Formula & Space group & System & Method & Remark & Result & experiment \\
\hline
ZnV2O6 & C2 & +1.5% biaxial strain in the (001) plane & r²SCAN & - & hole eff. mass (directional harmonic avg.) 2.289 m_0 & - \\
TiSeTe & - & sheet & GGA-PBE & doubtful & EA 5.11 eV & - \\
rhombohedral ordered In$_{0.5}$Al$_{0.5}$P & No. 160 & biaxially strained by +1% in the (0001) plane & HSE03 & - & calculated E$_{g}$ (direct) 1.805 eV & In0.5Al0.5P (zincblende random alloy, F-43m): smallest direct gap 2.6 eV (film, low-temperature optical absorption) \\
TaSe2 & - & sheet, +1.5% uniaxial strain along a shortest lattice vector & GGA-PBE & - & workfunction 5.40 eV & - \\
tetragonal PbTiO3 & P4mm & -1% biaxial strain in the (001) plane & GGA-PBE & - & lattice constant a 3.803 Å; c lattice constant 4.855 Å; density ρ 7.166 g/cm^3; average nearest-neighbour interatomic distance 1.989 Å; shortest Ti–neighbor distance in the first coordination shell 1.750 Å; longest Ti bond length in the first coordination shell 1.750 Å & unstrained PbTiO3 (P4mm): density 7.9 g/cm³ (single crystal); unstrained PbTiO3 (tetragonal perovskite, P4mm): a = 3.89, c = 4.13 Å (300 K, diffraction) \\
Hf5Al2C3 & R-3m & on the lattice of Ti5Al2C3 & GGA-PBEsol & - & density of states within about 0.2 eV of the Fermi energy 0.303 states/eV per atom & - \\
Mg4H7F & Amm2 & -1.5% uniaxial strain along [010] & HSE06@PBE & - & calculated band gap 5.06 eV & - \\
Ag3AuCu2Sn2 & Pm & +3% biaxial strain in the (010) plane, other dimensions held & PW91 & doubtful & strain energy per atom 17.29 meV/atom & - \\